DFT results

Mg2EuAs2 (P-3m1), (0001)-plane biaxial strain: -1.5%, cell clamped out of plane; hybrid DFT (HSE06) (remark: doubtful); calculated band gap: 1.0 eV
scheelite-type barium molybdate(VI), (001)-plane biaxial strain: +1.5%, cell clamped out of plane; DFT (r2SCAN); lowest q = 0 optical phonon frequency ν_opt (minus sign if imaginary): 78.75 cm-1; relative permittivity εr (electronic contribution, averaged over directions): 3.309; n_avg (long-wavelength limit, mean over directions): 1.819; refractive index difference ne − no: -0.008
Zr8LiPdAg2 (I4/mmm), strained +4.5% in shear between [100] and [001]; r²SCAN+D3(BJ)-ATM; density of states N(E) averaged over approximately EF ± 0.4 eV: 0.671 states/eV per atom; E(ε) − E(0): 7.904 meV atom⁻¹; shear component of the stress tensor: 2.774 GPa
Nb8Au (I4/mmm); DFT (r2SCAN); calculated band gap: 0.0 eV
B2 NiMn (Pm-3m), +0.8% uniaxial strain along [110]; DFT (r2SCAN); cell volume per atom: 13 Å^3/atom [lab value: unstrained NiMn (Pm-3m): volume 13.23 Å³/atom (diffraction)]
Cd4SSeTe2 (P3m1); DFT-PBEsol; single-crystal elastic constant C44: 12.31 GPa; isotropic Poisson ratio (VRH): 0.362; polycrystalline longitudinal elastic wave velocity vl: 3.425 km s⁻¹; vt (polycrystal): 1.595 km s⁻¹; Debye temperature (elastic): 171.8 K
In3Al2PSb4 (R3m), +3% isotropic strain within the (0001) plane; PBE0; calculated band gap: 0.6 eV
Ru5Ge (P2/m), ε_[010] = +1%, uniaxial; DFT (r2SCAN) (remark: without LO-TO splitting); highest-frequency Γ mode without LO–TO splitting: 244 cm-1
GaAlB3N5 (R3m); hybrid DFT (HSE06); cell volume per atom: 8 Å^3/atom
W2Ge (P-3m1); r²SCAN+rVV10; ΔHf: 0.4 eV atom⁻¹
BaCaCuIn (R3m); SOGGA11 (remark: doubtful: it relaxed to a cell whose proportions differ from the given one's by over 8%); density of states N(E) averaged over approximately EF ± 0.2 eV: 0.765 states/eV per atom; average band velocity magnitude at EF: 3.207 10⁵ m/s
AgSb3O6 (P2/m); DD-RSH-CAM; calculated Eg (direct): 2.776 eV